DFT results

HSE06 gives hexagonal Ba2KRbSb2 [P-6m2, no. 187] a theoretical band gap of 0.9 eV.
LDA predicts that MgZn2O3 [I-4m2] (-1% biaxial strain in the (110) plane) has a theoretical smallest direct gap of 1.405 eV. In experiments on MgZn2O3 (alloy, P63mc), the band gap is 3.99 eV (film, optical transmission).